Simulation summary

- Au₅Pd (No. 155): r2SCAN density of states within about 0.2 eV of the Fermi level 0.292 states/eV per atom, Drude plasma energy (mean over directions) 7.631 eV, Drude plasma energy (in the basal plane) 7.971 eV, Drude plasma energy (along c) 6.903 eV, resistivity times mean free path, ρλ (mean over directions) 9.638 10⁻¹⁶ Ω m², resistivity times mean free path, ρλ (in the basal plane) 8.968 10⁻¹⁶ Ω m²
- ScAlIn2 (P4/mmm): PET-OMAD-S (machine-learned potential) transverse speed of sound in a polycrystal 2.393 km/s, elastic Debye temperature 291.1 K
- YScInN₃ (No. 156): PBEsol (remark: without LO-TO splitting) highest zone-center phonon frequency 587 cm⁻¹
- c-boron nitride: revTPSS volume 6 Å³ per atom [lab value: volume 5.91 Å³/atom (diffraction)]
- B3 beryllium selenide: PET-OMAD-S (machine-learned potential) volume 17 Å³ per atom
- zircon-type hafnium(IV) silicate, pressurized to 12 GPa: PBEsol shear modulus (Hill average) 116.4 GPa, Young's modulus (Hill average) 307.5 GPa, elastic constant C11 531.9 GPa, elastic constant C12 108.2 GPa, elastic constant C13 187.4 GPa [lab value: HfSiO4 (I41/amd) at ambient pressure: Young's modulus 297 GPa (powder, nanoindentation)]
- rock-salt indium mononitride (No. 225): PET-OMAD-S (machine-learned potential) bulk modulus 172 GPa [lab value: bulk modulus 170 GPa]
- zinc-blende ZnSe, under biaxial strain of +3% in the (110) plane: PBEsol bulk modulus 54 GPa [lab value: unstrained ZnSe (F-43m): bulk modulus 61.8 GPa]
- Ti2TaWN2 (P4mm): PBE calculated band gap 0.0 eV
- InAl₂Sb₂As (No. 119): PET-OMat-S (machine-learned potential) (remark: without LO-TO splitting) highest zone-center phonon frequency 324 cm⁻¹
- minrecordite (CaZnC₂O₆): LDA calculated band gap 3.9 eV
- In₄P₃Sb (No. 215): MS2 formation energy -0.1 eV per atom
- PtS (P42/mmc), -1.5% uniaxial strain along [001]: PBEsol shear modulus (Hill average) 32.21 GPa, Young's modulus (Hill average) 90.33 GPa, elastic constant C11 219.2 GPa, elastic constant C12 67.41 GPa, elastic constant C13 144.2 GPa
- HfVB2 (P4/mmm): PBE formation energy -0.3 eV per atom
- platinum monogermanide (No. 194): PBEsol resistivity times mean free path, ρλ (in the basal plane) 7.575 10⁻¹⁶ Ω m², resistivity times mean free path, ρλ (along c) 10.54 10⁻¹⁶ Ω m²
- kotulskite (PdTe) (P63/mmc): PBEsol lattice constant a 4.159 Å, lattice constant c 5.613 Å, density 9.242 g/cm³, mean distance to the nearest neighbour 2.781 Å [lab value: a = 4.152, c = 5.672 Å (NiAs type, 298 K), density 9.18 g/cm³ (kotulskite, nickeline type)]